r2SCAN+rVV10 run on KNa2AgBr4 (space group #63) finished: average atomic basin volume of potassium from Bader analysis = 21.8 Å³, average atomic basin volume of sodium from Bader analysis = 9.8 Å³, average atomic basin volume of silver from Bader analysis = 22.7 Å³, average atomic basin volume of bromine from Bader analysis = 40.9 Å³
r2SCAN+rVV10 run on TiNbSe (space group #129) finished: calculated E_gap = 0.0 eV
r2SCAN+rVV10 run on BaY5Bi6 (space group #12) finished: formation energy per atom = -1.1 eV per atom
r2SCAN run on Hf4ZnGa10Al (space group #99) finished: electric field gradient (EFG) Vzz at zinc nuclei = 5.11 ×10²¹ V/m², Zn quadrupolar asymmetry parameter ηQ = 0.00, abs(CQ) for Zn = 15.1 MHz, position of the highest-frequency peak in the zinc NQR spectrum = 4.52 MHz, electric field gradient (EFG) Vzz at aluminum nuclei = 3.52 ×10²¹ V/m², Al quadrupolar asymmetry parameter ηQ = 0.00
HSE06 run on LaBi3Mn8O20 (space group #6) finished: maximum absolute local magnetic moment on Mn (atomic-sphere integration) = 3.31 μ_B
r2SCAN+U run on Co2Ti3W(PO4)6 (space group R3) finished: electric field gradient (EFG) Vzz at tungsten nuclei = 7.55 ×10²¹ V/m², W quadrupolar asymmetry parameter ηQ = 0.09
r2SCAN+U run on NaMoH2F8 (space group Cccm) finished: mean Bader effective charge QB of Na = 0.93 e, mean Bader effective charge QB of Mo = 3.02 e, mean Bader effective charge QB of H = 0.76 e, mean Bader effective charge QB of F = -0.68 e
r2SCAN run on Ti4Ir5Cu (space group #123), 193Ir Mössbauer effect finished: average Mössbauer isomer shift (IS) referenced to iridium metal = 1.00 mm/s
r2SCAN+rVV10 run on C10H12CdN10O4S2 (space group #14) finished: elastic constant C44 = 19.1 GPa, elastic constant C55 = 10.1 GPa, elastic constant C66 = 10.7 GPa, elastic constant C15 = -1.9 GPa, elastic constant C25 = 9.5 GPa, elastic constant C35 = 4.9 GPa
r2SCAN run on ScMgIr2Ga2 (space group #164) finished: modulus of elasticity in shear = 62.3 GPa, Young modulus = 159 GPa, Poisson's ratio (μ) = 0.28, volumetric mass density = 10.4 g/cm³, B = 102 GPa, universal anisotropy index A^U = 1.8
r2SCAN run on Y4Ni3Zn (space group Pmm2) finished: mean Bader effective charge QB of Y = 1.48 e, mean Bader effective charge QB of Ni = -1.54 e, mean Bader effective charge QB of Zn = -1.28 e
r2SCAN run on Sr2LaIr9 (space group #166) finished: DOS(EF) (with SOC) = 0.97 per eV per atom
r2SCAN run on LaPtAuCd2 (space group I4mm) finished: position of the reflectivity dip = 460 nm, reflectance at the dip = 38 %
r2SCAN+U run on Ni15Te12O34Cl10 (space group #2) finished: atomic volume = 15 Å³/atom [measured: volume 14.78 Å³/atom (293 K, diffraction)]
r2SCAN run on Heusler MgPd2In (remark: metallic, and in good metals electrons carry most of the heat) finished: electronic thermal conductivity LσT at 300 K (Wiedemann–Franz) = 120 W/mK, B/G = 3.41, compressional wave velocity = 4.41 km/s, sound velocity vT (shear mode) = 2.02 km/s, average sound velocity = 2.28 km/s, T_Debye = 266 K, minimum lattice contribution to the thermal conductivity = 0.72 W/mK
r2SCAN run on Pt6Cu5B (space group #71) finished: perceptual lightness L* = 81, colour parameter a* = 1, colour coordinate b* = 1, C*ab = 1